Calculations on Be3ZnS2Se2 (R3m) (-3% biaxial strain in the (0001) plane) with DFT (r2SCAN) yield a cell volume per atom of 16.3 A^3/atom.

With DFT (PBEsol), we obtain for BaPd2 (P6/mmm, #191) a C13 of 35.14 GPa, a C33 of 71.95 GPa, a C44 of 18.56 GPa, a polycrystalline Poisson's ratio ν (Hill average) of 0.341, a v_L (polycrystal) of 3.478 km/s and a shear sound speed (polycrystalline) of 1.710 km/s.

Calculations on Sc3Ru2Cu (P4/mmm, #123) (constrained to the Ti3Ru2Cu lattice) with TPSS yield a near-Fermi-level density of states (DOS, window half-width ≈ 0.2 eV) of 0.548 states/eV per atom.

With DFT (PBEsol), we obtain for Sc2Mn3Fe (R-3m, #166) a net spin moment of 0.38 μB per atom.

Calculations on PbZn3TeSSe2 (Cm, #8) with DFT (r2SCAN) yield a computed minimum direct energy gap of 1.992 eV.

Calculations on TaNb2Co6Ga3 (Immm) with DFT (PBEsol) yield a net spin moment of 0.50 μB per atom.

As measured, unstrained RuGa2 (Fddd) has a band gap of 0.36 eV (polycrystal, 95% dense, Arrhenius fit of resistivity above 500 K). With DFT (r2SCAN), we obtain for RuGa2 (Fddd) (+2.25% biaxial strain in the (001) plane) a computed E_g of 0.41 eV.

With PET-OMAD-S (machine-learned potential), we obtain for SrGaAs (P3m1, #156) a cell volume per atom of 25.1 A^3/atom.

Calculations on HfIr5Al4 (P4/mmm, #123) with SevenNet-0 (machine-learned potential) yield a bulk modulus B_0 of 224 GPa.

Calculations on Y2Sc2CSb2 (I4/mmm, #139) with DFT (PBEsol) yield a formation energy from the elements of -1.01 eV atom⁻¹.

Experimentally, Sc2Si2O7 (C2/m) at ambient pressure has a volume of 11.47 Å³/atom (diffraction). With rigid-ion Morse (force field), we obtain for pyrochlore-type Sc2Si2O7 (at 2 GPa) a cell volume per atom of 9.6 A^3/atom.

Calculations on Na2SiSeO6 (R3) (+2.25% biaxial strain in the (11-20) plane) with DFT (r2SCAN) yield a strain energy E_s of 7.008 meV atom⁻¹ and an average in-plane stress (tensile positive) of 4.550 GPa.

Calculations on Mg2BN2Br (C2/c, #15) (at 4 GPa) with DFT (PBEsol) yield a cell volume per atom of 14.4 A^3/atom.

With hybrid DFT (HSE06), we obtain for SrMgCu2Si2 (P-3m1, #164) (remark: without LO-TO splitting) a maximum zone-center phonon frequency (no LO-TO splitting) of 296 1/cm.

Calculations on LaYCdZn (P4mm) with hybrid DFT (HSE06) yield a formation energy from the elements of -0.38 eV atom⁻¹.

With DFT (r2SCAN), we obtain for HfMo2VC4 (P4/mmm, #123) a computed E_g of 0.00 eV.